| crystal | symmetry | case | theory | remark | result | observed |
|---|---|---|---|---|---|---|
| monoclinic La₂Pd₄Pt₂Al | C2/m | - | r2SCAN | - | cell volume per atom 19 Å³ per atom | - |
| cubic Cs₆TaNbTe₈ | P4̄3m | - | SCAN | - | ΔEf -0.9 eV atom⁻¹ | - |
| rhombohedral Mo₂RuCo₃ | R3̄m | - | PBEsol | - | total magnetic moment per atom 0.4 Bohr magnetons per atom | - |
| normal spinel MgAl₂O₄ | - | -1% biaxial strain in the (110) plane | rigid-ion Morse (force field) | - | cell volume per atom 9 Å³ per atom | unstrained MgAl2O4 (Fd-3m): volume = 9.45 Å³/atom (diffraction) |
| tetragonal CaCoNiSi₂ | P4₂/mmc | - | MACE-MPA-0 (machine-learned potential) | - | bulk modulus B 98 GPa | - |
| Ti3ZrBi2P2 | P3m1 | - | HSE06 | - | computed VBM–CBM gap 0.0 eV | - |
| monoclinic Hg₂Cd₂S₃Te | Cm | - | vdW-DF-C09 | - | cell volume per atom 28 Å³ per atom | - |
| tetragonal Au₄Ag₄Sn | I4/mmm | - | HSE06 | - | ΔEf -0.1 eV atom⁻¹ | - |
| monoclinic Pt₃Se₄ | C2/m | - | HSE06 | - | ΔEf -0.2 eV atom⁻¹ | - |
| rhombohedral Hf₂Ti₂NbN₅ | R3̄m | - | rev-vdW-DF2 | - | computed VBM–CBM gap 0.0 eV | - |
| rhombohedral Mo₆Ru₇ | R3̄m | - | HLE17 | - | density of states N(E) averaged over approximately EF ± 0.4 eV 1.208 states/eV per atom | - |
| tetragonal KIn₃P₂Te₂ | P4̄m2 | - | SevenNet-l3i5 (machine-learned potential) | doubtful: the cell is unstable against strain in DFT | Voigt–Reuss–Hill shear modulus 7.36 GPa; Young's modulus (Voigt–Reuss–Hill average) 20.46 GPa; stiffness matrix element C11 57.53 GPa; stiffness matrix element C12 13.24 GPa; stiffness matrix element C13 20.74 GPa; stiffness matrix element C33 54.05 GPa | - |
| Ba2Ag2ZrSe4S | Cm | - | HSE06 | - | computed VBM–CBM gap 0.8 eV | - |
| monoclinic SrHg₂Sn₂ | P2₁/m | - | OFR2 | - | cell volume per atom 28 Å³ per atom | - |
| rhombohedral NbNi₃ | R3̄m | - | r2SCAN | - | cell volume per atom 12 Å³ per atom | NbNi3 (Pmmn): volume = 12.44 Å³/atom (diffraction) |
| Fe4CoPdAu2 | I4/mmm | on the lattice of Fe4CoPdNi2 | PBEsol | - | total magnetic moment per atom 1.5 Bohr magnetons per atom | - |
| rhombohedral COS | R3m | -1% biaxial strain in the (10-10) plane | DD-r2SCANH | - | computed smallest direct gap 8.728 eV | - |
| cubic Ca₃CdO | Pm3̄m | - | PBEsol | - | ΔEf -1.3 eV atom⁻¹ | - |
| VCrB2 | Amm2 | +0.75% biaxial strain in the (001) plane | PBEsol | - | density of states N(E) averaged over approximately EF ± 0.2 eV 0.567 states/eV per atom; average vF 3.451 10⁵ m/s; strain energy 1.992 meV atom⁻¹; average in-plane stress (σxx + σyy)/2 (tensile > 0) 4.929 GPa | - |
| tetragonal LiZn₂ScO₄ | I4̄2m | - | PBEsol | - | static dielectric constant ε0 8 | - |
| monoclinic SnSi₅ | P2/c | - | OFR2 | - | computed VBM–CBM gap 0.4 eV | - |
| orthorhombic In₄P₂AsSb | Pmm2 | - | r2SCAN | - | cell parameter a 4.324 Å; b lattice parameter 8.654 Å; c 6.110 Å; calculated density 5.214 g/cc; average nearest-neighbor distance ⟨dNN⟩ 2.619 Å | - |
| CO2 | Pnma | - | rVV10 | - | average electron effective mass 0.76 m0 | - |
| trigonal LaMnSbO₆ | P312 | at 3 GPa | PBEsol+U | doubtful | reciprocal of the direction-averaged inverse hole effective mass 3.439 m0 | - |